Task: estimate the PBEsol result for Co3Sn2S2 in R-3m.
Answer: net magnetic moment μ 0.13 μ_B/atom
Experiment gives it a saturation moment per atom of 0.13 μB (shandite).

Q: What does PBE+U give for Sr₃CaMn₂O₆ in Cm?
A: The net magnetic moment μ is 0.67 μ_B/atom.

Task: estimate the PBE+U result for AgSbCrO4 in Imma.
Answer: net magnetic moment μ 0.00 μ_B/atom

Q: What does r2SCAN give for Li₂CoNiO₄ in I4̄m2?
A: The net magnetic moment μ is 0.31 μ_B/atom.

Q: What does AM05+SOC give for L10 NiFe?
A: The net magnetic moment μ is 1.60 μ_B/atom.
When Fe0.5Ni0.5 (alloy, Fm-3m) is measured, the saturation moment per atom is 1.65 μB (magnetisation).

Q: What does r2SCAN give for CsRbFe₂F₈ in P4/nmm?
A: The net magnetic moment μ is 0.00 μ_B/atom.

Task: estimate the PBEsol result for In2Co3Ni3C2 in P-4m2.
Answer: net magnetic moment μ 0.03 μ_B/atom

Task: estimate the PBE result for Li₂Fe₃TeO₈ in P6₃mc (+1.5% (0001) biaxial strain).
Answer: net magnetic moment μ 0.97 μ_B/atom